First-principles data

We ran DFT-PBE on MoN [P63/mmc] (-4.5% uniaxial strain along [0001], other dimensions held) and found that its mean distance to the nearest neighbour is 2.129 Å, its shortest distance from N to its first shell of neighbours is 2.117 Å and its longest distance from N to its first shell of neighbours is 2.165 Å.
We ran Stillinger-Weber (force field) on Zn2SeTe [P3m1] and found that its volume is 25.6 Å³/atom.
We ran DFT-PBEsol on La2GaAlO6 [P4/mmm] and found that its formation energy is -3.10 eV/atom.
When Mo6PtAl [Pm-3] is calculated with PET-OMat-S (machine-learned potential) (remark: without LO-TO splitting), the highest zone-center phonon is 332 cm-1.
We ran MACE-MPA-0+D3(BJ) (machine-learned potential) on Sc5GaN6 [P-6m2] and found that its shear modulus (Hill average) is 76.13 GPa, its Young's modulus (Hill average) is 197.8 GPa, its Poisson's ratio (Hill average) is 0.299, its longitudinal speed of sound in a polycrystal is 8.052 km/s, its transverse speed of sound in a polycrystal is 4.310 km/s and its elastic Debye temperature is 613.0 K.
We ran PBE0@PBE on tetragonal zinc phosphide (+2% biaxial strain parallel to (100)) and found that its computed band gap is 1.64 eV. Experimentally, unstrained Zn3P2 (P42/nmc) has a band gap of 1.5 eV.
We ran PET-OMat-S (machine-learned potential) on RuNiAl4 [R-3m] (+1% biaxial strain parallel to (10-10)) and found that its energy relative to the unstrained cell is 1.620 meV/atom and its mean in-plane stress, positive in tension is 1.567 GPa.
We ran DFT (LDA) on Pb2SnTiO6 [P4/mmm] and found that its volume is 12.4 Å³/atom.
We ran HSE06@PBE on spinel silicon nitride and found that its computed smallest direct gap is 4.764 eV. When it is measured, the band gap is 4.8 eV (cubic spinel, powder, soft X-ray absorption and emission spectroscopy).
When hcp lanthanum [P6_3/mmc] (+2% biaxial strain parallel to (0001)) is calculated with DFT (r2SCAN) (remark: doubtful), the density of states within about 0.2 eV of the Fermi level is 1.460 states/eV per atom.
When Sc2BiFeO6 [R3] (+1.5% biaxial strain parallel to (11-20)) is calculated with DFT (LDA), the largest spin moment on one atom is 4.067 μB.
When Ga3Al2As5 [I-4m2] is calculated with PBE0, the computed band gap is 1.99 eV. When Al0.40Ga0.60As (alloy, F-43m) is measured, the band gap is 1.92 eV (film, 296 K, band-edge photoluminescence peak energy, composition by AES).
When B1 rubidium bromide (+1% biaxial strain parallel to (001)) is calculated with SevenNet-l3i5 (machine-learned potential), the energy relative to the unstrained cell is 0.736 meV/atom and the mean in-plane stress, positive in tension is 0.262 GPa.
We ran DFT-PBEsol on NaNbO3 [R3c] and found that its density is 4.567 g/cm³, its mean distance to the nearest neighbour is 1.998 Å, its lattice constant a is 5.489 Å, its lattice constant c is 13.70 Å and its shortest distance from Nb to another atom is 1.895 Å. As measured, NaNbO3 (R3c) has a = 5.481, c = 13.685 Å (12 K, neutron powder diffraction). As measured, NaNbO3 (perovskite type) has a density of 4.556 g/cm³ (X-ray cell volume).
When Sc2GaN3 [P-3m1] is calculated with GW (G₀W₀@LDA), the computed smallest direct gap is 3.124 eV.
We ran rigid-ion Morse (force field) on cuprous oxide [Pn-3m] (+1.6% biaxial strain parallel to (001)) and found that its volume is 12.9 Å³/atom. Experimentally, unstrained Cu2O (Pn-3m) has a volume of 12.96 Å³/atom (diffraction).
When silver indium oxide [P3m1] is calculated with DFT (LDA) (remark: without LO-TO splitting), the highest zone-center phonon is 534 cm-1. In the lab, AgInO2 (3-layer polytype, R-3m) shows a highest zone-centre phonon of 614 cm⁻¹ (powder, Raman).
When Na2GaAlO4 [P-3m1] is calculated with SevenNet-l3i5 (machine-learned potential), the lowest optical phonon at the zone centre (negative if imaginary) is -153.5 cm⁻¹.
We ran MACE-MPA-0 (machine-learned potential) on HfNb3Ge4 [Pmmn] and found that its shear modulus (Hill average) is 48.48 GPa, its Young's modulus (Hill average) is 132.0 GPa, its Poisson's ratio (Hill average) is 0.361, its longitudinal speed of sound in a polycrystal is 4.999 km/s, its transverse speed of sound in a polycrystal is 2.329 km/s and its elastic Debye temperature is 301.5 K.
When Ga3P2Sb [P3m1] is calculated with DFT (LDA), the formation energy is -0.26 eV/atom.
We ran PBE+U on FeNi3Zn3O8 [R-3m] and found that its largest spin moment on one atom is 3.940 μB.
We ran DFT (r2SCAN) on LiAgCl2 [R-3m] (-3% strain along the [0001] axis, no transverse cell relaxation) and found that its electron effective mass is 0.41 m_e.
We ran DFT-PBE on VNb2GeSi5 [I4mm] (under 9 GPa) and found that its volume is 13.8 Å³/atom.
When SnSiGeO6 [P1] is calculated with DFT-PBEsol, the volume is 14.4 Å³/atom.
When InBAsSb [R3m] is calculated with LAK, the formation energy is 0.10 eV/atom.
When TlScF4 [P4/mmm] (+3% uniaxial strain along [001], other dimensions held) is calculated with PBE0, the computed band gap is 6.67 eV.
When LaSbIn2O6 [R32] is calculated with hybrid DFT (HSE06), the computed band gap is 2.17 eV.
When FeCo2Ni [P4/mmm] is calculated with PET-OMat-S (machine-learned potential), the elastic constant C44 is 132.1 GPa, the Poisson's ratio (Hill average) is 0.295, the longitudinal speed of sound in a polycrystal is 5.690 km/s, the transverse speed of sound in a polycrystal is 3.070 km/s and the elastic Debye temperature is 458.5 K.
When Ti2NbTa2C5 [R3m] (-1.5% biaxial strain in the (0001) plane, other dimensions held) is calculated with DFT-PBE, the density of states within about 0.2 eV of the Fermi level is 0.297 states/eV per atom, the energy relative to the unstrained cell is 11.17 meV/atom and the mean in-plane stress, positive in tension is -11.22 GPa.
When HfZrN2 [P4/nmm] (-2% biaxial strain in the (001) plane) is calculated with SevenNet-0 (machine-learned potential), the volume is 11.8 Å³/atom.
When CdZnTe2 [P3m1] (+3% biaxial strain parallel to (0001)) is calculated with DFT (LDA) (remark: without LO-TO splitting), the highest zone-center phonon is 180 cm-1.
When HfZrN2O [Cm] (+1.5% biaxial strain in the (010) plane) is calculated with DFT (r2SCAN), the longest distance from Hf to its first shell of neighbours is 2.368 Å and the strain normal to the (010) plane is -0.961 %.